First-principles data

| Compound | Space group | Case | measured | Functional | Remark | Result |
|---|---|---|---|---|---|---|
| Cs₃Rb₂CuBiSb | R3m | - | - | revTPSS | doubtful: it includes the strain energy of another functional's geometry | E_f -0.31 eV/atom |
| Cs₂PbZn₂S₄ | C2/m | -0.8% (001) biaxial strain | - | revPBE0 | - | theoretical direct band gap 3.389 eV; median optical transition energy 7.077 eV |
| TaFe₂B | Cmcm | - | - | DFT-PBEsol | - | atomic volume 10.7 A^3/atom |
| ScYSe3 | P21/m | - | - | DFT-HSE06 | - | polycrystalline transverse sound velocity 2.166 km s⁻¹; ΘD (elastic) 238.7 K |
| GdCr₂Ge₂ | I4/mmm | lattice parameters set to NpCr₂Ge₂ values | - | r2SCAN+SOC | - | theoretical electronic band gap 0.00 eV |
| CeCoAl4 | Cmcm | - | - | PET-OMat-S (machine-learned potential) | without LO-TO splitting | ω_max(Γ) 405 cm⁻¹ |
| Co₃Pt₅ | P4/mmm | - | - | EAM (force field) | - | Hill-averaged shear modulus GH 71.84 GPa; polycrystalline Young's modulus (Hill) 196.8 GPa; elastic stiffness constant C11 372.6 GPa; elastic stiffness constant C12 186.1 GPa; elastic stiffness constant C13 221.6 GPa; elastic stiffness constant C33 277.1 GPa |
| Ba₃ZnAlSn₂ | Imm2 | - | - | PET-MAD-S 1.6 (machine-learned potential) | - | lowest zone-center optical phonon frequency (negative if imaginary) 46.22 cm⁻¹ |
| Ca₂N₂S | C2/c | at p = 8 GPa | - | DFT-r2SCAN | - | lattice parameter a 13.06 Å; cell parameter along the b axis 3.738 Å; unit-cell edge length c 6.592 Å; D_calc 2.984 g/cc; average nearest-neighbor distance 1.940 Å; shortest N–X distance (X in the first shell) 1.237 Å |
| B1 yttrium(III) nitride | - | - | smallest direct gap = 1.45 eV (powder, optical absorption edge) | DFT-HSE06 | - | theoretical direct band gap 1.564 eV |
| Co₃Ni₂ | P4/mmm | +2.25% (110) biaxial strain | - | HSE03 | - | theoretical electronic band gap 0.00 eV |
| Cr₄Cd₂CAs | P-3m1 | - | - | DFT-r2SCAN | not the ground state; doubtful | average DOS within approximately ±0.2 eV of the Fermi level 0.890 states/eV per atom; Hill-averaged shear modulus GH 86.04 GPa; polycrystalline Young's modulus (Hill) 218.3 GPa; elastic stiffness constant C11 277.1 GPa; elastic stiffness constant C12 88.68 GPa; elastic stiffness constant C13 99.51 GPa |